Computed values

At the r2SCAN+SOC level, CuAl2-type NiTa2 [I4/mcm] (-1.5% biaxial strain parallel to (001)) shows a volume of 15 Å³ per atom. In experiments on unstrained NiTa2 (I4/mcm), the volume is 15.69 Å³/atom (diffraction).

At the TM level, magnesium silicide [P6_3/mmc] shows a volume of 18 Å³ per atom. In the lab, Mg2Si (Fm-3m) shows a volume of 21.22 Å³/atom (diffraction).

According to vdW-DF-cx, Hf2NbSe6 [R-3] has a volume of 23 Å³ per atom.

At the HSE06+D3(BJ) level, 3R-tantalum disulfide (under uniaxial strain of -3% in the [0001] direction) shows a volume of 18 Å³ per atom. Measurements on unstrained TaS2 (Fmm2) find a volume of 35.06 Å³/atom (diffraction).

According to DFT (PBEsol), MnAlSn [Pnma] (+0.8% biaxial strain in the (001) plane) has a volume of 15 Å³ per atom.

At the DFT (PBEsol) level, In2ScZn [P4/mmm] shows a volume of 20 Å³ per atom.

At the DFT-LDA level, InGa2AlAs4 [P-42m] shows a volume of 23 Å³ per atom.

According to AM05, Ga2Te3 [Imm2] has a volume of 32 Å³ per atom.

At the Stillinger-Weber (force field) level, ordered Cd0.75Hg0.25Te [R3m] (under uniaxial strain of +2.25% in the [1-100] direction) shows a volume of 34 Å³ per atom.

According to SOGGA, Al2Ga3NP4 [R3m] has a volume of 18 Å³ per atom.

At the M06-SX level, gallium antimonide shows a volume of 29 Å³ per atom.

According to DFT (PBEsol), Ni2GeS4 [I-42m] has a volume of 18 Å³ per atom.

At the CHGNet 0.3.0+D3(BJ) (machine-learned potential) level, BiGeO5Sb [Cm] (under uniaxial strain of +0.8% in the [001] direction) shows a volume of 14 Å³ per atom.

According to DFT-LDA, ordered Ge0.2Si0.8 [I-4m2] (under an applied pressure of 1 GPa) has a volume of 20 Å³ per atom.

At the r2SCAN-L level, IrTa3 [Pm-3n] shows a volume of 17 Å³ per atom.

At the DFT (PBEsol) level, CuK3O2 [Ibam] shows a volume of 20 Å³ per atom.

At the HSE06 hybrid DFT level, rock-salt SnSe [Fm-3m] (+2.4% uniaxial strain along [110]) shows a volume of 27 Å³ per atom. When unstrained SnSe (Fm-3m) is measured, the volume is 27.27 Å³/atom (diffraction).

At the rev-vdW-DF2 level, Ga2OSc6 [Fm-3m] shows a volume of 18 Å³ per atom.

According to BLYP, Ag4Rh [I4/m] (under uniaxial strain of -2.4% in the [001] direction) has a volume of 18 Å³ per atom.

According to HISS, AuNiPt8 [P4/m] (remark: doubtful) has a volume of 15 Å³ per atom.

According to PET-OMat-S (machine-learned potential), tin dioxide [P1] has a volume of 28 Å³ per atom. Experimentally, SnO2 (P42/mnm) has a volume of 11.92 Å³/atom (diffraction).

At the r2SCAN meta-GGA level, ordered K0.5Na0.5SnBi [P4mm] shows a volume of 38 Å³ per atom.

At the r2SCAN meta-GGA level, As2BaSrZn [Cmc2_1] shows a volume of 29 Å³ per atom.

At the DFT (PBEsol) level, AgCl3Na2 [Immm] shows a volume of 21 Å³ per atom.

At the vdW-DF3-opt1 level, GaIrMgTi [F-43m] shows a volume of 15 Å³ per atom.

According to MACE-MPA-0 (machine-learned potential), BCaCu3 [P-6m2] has a volume of 15 Å³ per atom.

At the HSE06 hybrid DFT level, HfN2V [Pmmn] (remark: not the ground state; doubtful) shows a volume of 10 Å³ per atom.

According to HSE06 hybrid DFT, CrF6Rb [R-3] (-1.2% biaxial strain parallel to (0001)) has a volume of 16 Å³ per atom.

According to HSE06 hybrid DFT, titanium trialuminide [P-1] has a volume of 16 Å³ per atom.

At the r2SCAN meta-GGA level, BaSr3S4 [P4/mmm] shows a volume of 29 Å³ per atom.

According to DFT (PBEsol), GaInS2Se [Cm] (+2.25% biaxial strain parallel to (001)) has a volume of 25 Å³ per atom.

According to PET-MAD-S 1.6 (machine-learned potential), Al6AsP5 [P-4m2] (under uniaxial strain of -0.8% in the [001] direction) has a volume of 21 Å³ per atom.